Computed values

Crystal	Space group	System	Method	Result	measured
trigonal Pd3P2S8 (palladium thiophosphate)	P-3m1	-	PBE+D3(BJ)	heat of formation -0.37 eV per atom	-
(100)-oriented orthorhombic Cu3Sn surface	Pmmn	6.5 Å film	LDA	calculated band-gap energy 0.00 eV	bulk Cu3Sn (Cmcm): band gap = 0 eV (metallic, no gap)
PtPdGe2	Pmn21	-	PBE	electronic density of states near the Fermi level (within about 0.4 eV) 0.299 states/eV per atom	-
monoclinic Fe2CoPt2Mn2Ni	C2/m	-	PBE	volume 13.2 Å^3/atom	-
(11-20)-oriented trigonal Zn3SeTe2 surface	P3m1	8.4 Å film	PBEsol	average nearest-neighbor distance 2.495 Å; slab thickness d between the centres of the outermost atoms 6.954 Å; shortest interatomic distance d_min 2.383 Å	-
(10-10)-oriented wurtzite aluminum nitride surface	-	5.4 Å film	PBE	IP 5.65 eV	AlN (P63mc): ionisation energy = 9.5 eV (air-exposed epitaxial film, unchanged after sputter and anneal, synchrotron ARUPS)
NiAuSn2	P-3m1	-	PBE	a-axis lattice constant 4.179 Å; unit-cell edge length c 5.349 Å; density 10.12 g/cm³; average nearest-neighbor distance 2.667 Å; shortest interatomic distance d_min 2.665 Å	a = 4.124, c = 5.292 Å (single crystal, X-ray diffraction)
monoclinic Ti3MoSi2C6	C2	V_C^0 (site 1 of 3), 36-atom cell	r2SCAN	mean outward NN displacement Δr around the defect -0.076 Å; maximum change in position of a host atom 0.149 Å	-